Calculated properties

orthorhombic SrPd₂Al (#59)
functional: PET-OMat-S (machine-learned potential)
wavenumber of the lowest-lying optical phonon at the Brillouin zone centre (negative if imaginary): 64.56 cm⁻¹

trigonal TaPt₂S₂Se₄ (#156)
functional: rVV10
near-Fermi-level density of states (DOS, window half-width ≈ 0.2 eV): 0.305 states/eV per atom
G_H: 24.71 GPa
Hill-averaged Young's modulus: 62.60 GPa
C11: 135.9 GPa
C12: 42.81 GPa
C13: 25.30 GPa

orthorhombic MgTi (#67)
functional: LAK
remark: doubtful: it includes the strain energy of another functional's geometry
formation enthalpy: 0.02 eV atom⁻¹

rhombohedral ordered Sc₀.₄In₀.₄Al₀.₂N (#160)
functional: MACE-MPA-0 (machine-learned potential)
remark: without LO-TO splitting
highest-frequency Γ mode without LO–TO splitting: 599 cm⁻¹

CaGe (Cmcm)
functional: DFT (PBEsol)
polycrystalline transverse sound velocity: 3.070 km s⁻¹
Debye temperature from elastic wave velocities: 349.9 K

tetragonal TaV (#129), superlattice with 4/4 periodicity
functional: HSE06 hybrid DFT
near-Fermi-level density of states (DOS, window half-width ≈ 0.4 eV): 1.022 states/eV per atom

tetragonal ordered PbS₀.₅Se₀.₂₅Te₀.₂₅ (#119)
functional: r2SCAN meta-GGA
hole effective mass m_h* harmonically averaged over directions: 0.124 m₀

rhombohedral Ga₂Al₃N₃P₂ (#160), pressurized to 2.5 GPa
functional: SevenNet-0 (machine-learned potential)
wavenumber of the lowest-lying optical phonon at the Brillouin zone centre (negative if imaginary): 46.29 cm⁻¹

PdTe (P42/mmc)
functional: HSE06 hybrid DFT
near-Fermi-level density of states (DOS, window half-width ≈ 0.2 eV): 0.113 states/eV per atom

trigonal TiPt₃S₆Te₂ (#156)
functional: DFT-LDA
near-Fermi-level density of states (DOS, window half-width ≈ 0.4 eV): 0.693 states/eV per atom
max. atomic spin moment m_s: 0.000 μ_B

orthorhombic LiBaN (#62)
functional: DFT-LDA
theoretical band gap: 0.54 eV

monoclinic KAgZn₃O₄ (#8), (010) biaxial strain, ε = +1.6%
functional: MACE-MPA-0 (machine-learned potential)
remark: without LO-TO splitting
highest-frequency Γ mode without LO–TO splitting: 509 cm⁻¹

BaScMg2In2 (P-3m1)
functional: r2SCAN-L
near-Fermi-level density of states (DOS, window half-width ≈ 0.2 eV): 0.614 states/eV per atom

NaTaOCl4 (C2)
functional: rVV10
volume per atom: 22.6 Å^3/atom

Pt (Fm-3m), +2.25% biaxial strain in the (111) plane
functional: MGGAC
near-Fermi-level density of states (DOS, window half-width ≈ 0.2 eV): 1.554 states/eV per atom
mean carrier speed at the Fermi energy: 4.438 10⁵ m/s
free-carrier plasma energy averaged over all directions: 8.704 eV
ħω_p,ab: 8.267 eV
free-carrier plasma energy in the c direction: 9.517 eV
bulk resistivity × MFP, directional mean: 4.041 10⁻¹⁶ Ω m²
measured: unstrained Pt (Fm-3m): plasma energy = 5.15 eV (Drude fit by eye to infrared optical constants); unstrained Pt (fcc, Fm-3m): plasma energy = 5.15 eV (optical)

cubic ScPdNi₄ (#216), uniaxially strained by +3% along [110], zero transverse strain
functional: r2SCAN meta-GGA
near-Fermi-level density of states (DOS, window half-width ≈ 0.2 eV): 1.104 states/eV per atom
total energy per atom referenced to zero strain: 9.917 meV atom⁻¹
longitudinal stress in uniaxial tension (+) or compression (−): 7.976 GPa

Mg2BN2Br (C2/c), at 4 GPa
functional: r2SCAN meta-GGA
ε(0): 8.9

moncheite (platinum ditelluride), uniaxially strained by +1% along [11-20], zero transverse strain
functional: r2SCAN meta-GGA
remark: without LO-TO splitting
highest-frequency Γ mode without LO–TO splitting: 167 cm⁻¹

tetragonal YCuInGa₄ (#123)
functional: HSE06 hybrid DFT
theoretical band gap: 0.00 eV

orthorhombic Fr₂CuAgTiS₄ (#21)
functional: r2SCAN meta-GGA
CBM effective mass: 0.93 m₀

tetragonal Sr₂IrH₅ (#107)
functional: N12-SX
volume per atom: 13.9 Å^3/atom

monoclinic Cu₂CdSnS₂Se₂ (#5)
functional: HSE06 hybrid DFT
formation enthalpy: -0.52 eV atom⁻¹

tetragonal ordered Mg₀.₅Cd₀.₅Te (#115), +2.4% biaxial (001) strain at constant perpendicular cell length
functional: AM05
total energy per atom referenced to zero strain: 9.146 meV atom⁻¹
average in-plane stress (tensile positive): 1.715 GPa

orthorhombic TaPtAl (#74)
functional: EAM (force field)
bulk modulus: 152 GPa